compound; symmetry; system; lab value; functional; remark; result
NiVO3; P-1; -; -; r²SCAN+U; -; "modulus of rigidity 92 GPa; Young's modulus (Y) 238 GPa"
CaAl2Se2S2; Ama2; (100) face; -; r²SCAN; -; ionisation energy 5.27 eV
FeB-type LaCu; -; (101) face; -; r²SCAN; -; vacuum work function 2.37 eV
NaSi2O4(OH); C2/m; -; -; diffusion Monte Carlo on cohesion (with LDA's fixed nodes); -; DMC atomization energy per atom 5.51 eV per atom
cubic Rb2Se; -; (111) face; -; r²SCAN; -; surface energy 0.16 J m⁻²
Hg3Se2S; Cc; -; -; r²SCAN+rVV10; -; formation energy -0.22 eV per atom
Cu2ZnSiTe2Se2; C2; -; -; r²SCAN+rVV10; -; "mass density 5.61 g/cc; energy relative to competing phases 35 meV/atom; atomization energy per atom 3.46 eV per atom"
BaSiO3; Pnma; -; -; HSE06; -; computed minimum direct band gap 5.93 eV
BaMg2Sb2; P-3m1; -; -; diffusion Monte Carlo on cohesion (with LDA's fixed nodes); -; DMC atomization energy per atom 2.961 eV per atom
Na2BaMg(PO4)2; P-3; -; -; r²SCAN; -; magnetization M 0.00 μB per atom
CaCo2Ge2; I4/mmm; (001) face; -; r²SCAN; -; vacuum work function 1.92 eV
SrPd2As2; I4/mmm; -; band gap = 0 eV (a metal, no gap); r²SCAN; -; computed Eg 0.00 eV
strontianite (SrCO3); Pnma; (101) face; -; r²SCAN; -; surface energy 0.53 J m⁻²
Cu3Hf3S8; R-3m; -; -; r²SCAN+rVV10; -; "average potential for lithium uptake down to 0.05 V 1.23 V; gravimetric Li capacity (0.05 V lower cut-off) 436 mAh/g; volumetric change when discharged against lithium to a 0.05 V cut-off 72 %"
Cr3B4; Immm; -; -; GGA-PBEsol; -; magnetization M 0.00 μB per atom
BaCaSn2O6; P4/mmm; -; -; r²SCAN; -; volume 13.5 Å^3/atom
Sr(OH)Cl; P63mc; (10-10) face; -; r²SCAN; -; ionisation energy 6.45 eV
chalcopyrite CuGaTe2; I-42d; -; formation enthalpy = -168.2 kJ/mol; r²SCAN; -; formation energy -0.34 eV per atom
MgBeTe2; I-42d; -; -; r²SCAN+U; -; magnetization M 0.00 μB per atom
Cs3LiPb4; Cmcm; -; -; r²SCAN; -; formation energy -0.41 eV per atom
Sr2Ni3Si2; Pmma; -; -; r²SCAN; -; "modulus of rigidity 38 GPa; Young's modulus (Y) 98 GPa"
Ni2SiO4; Fd-3m; -; -; r²SCAN+U; -; frequency of the lowest Γ-point optical mode 169 cm-1
SrZn(CO3)2; R-3; -; -; HSE06; -; "K_HSE06 91 GPa; shear modulus calculated with the HSE06 hybrid functional 33 GPa; Young's modulus E from the HSE06 hybrid functional 87 GPa"
švenekite (CaH4As2O8); -; (01-1) face; -; r²SCAN+rVV10; perhaps lowered by a distortion; surface energy 0.50 J m⁻²
La2Rh7; R-3m; -; -; the RPA on formation and cohesion (on r²SCAN's orbitals); -; RPA formation energy -0.394 eV per atom
orthorhombic BeSiN2; Pna21; -; -; HSE06; -; computed minimum direct band gap 6.66 eV
AgCu2SbTe4; I-4; (123) surface; -; r²SCAN+rVV10; -; surface energy 0.44 J m⁻²
BiSe2; C2/m; (311) face; -; r²SCAN+rVV10; -; surface energy 0.43 J m⁻²
Sc2TiN3; I4/mmm; -; -; r²SCAN; -; formation energy -2.08 eV per atom
Pb3TiO5; P21; -; -; G0W0 with spin-orbit coupling; -; computed Eg 3.76 eV
beta-Zn2V2O7; -; -; volume = 12.71 Å³/atom (diffraction); the RPA on the volume (on r²SCAN's orbitals); -; RPA equilibrium volume 12.30 Å^3/atom
μ-Mo6Fe7; -; -; -; r²SCAN; -; "maximum local magnetic moment 2.71 μ_B; magnetization 0.00 T; modulus of the electron spin polarization P(EF) 0.00 %; energy gain of the FM state over the most stable alternative spin configuration -24.6 meV per magnetic atom"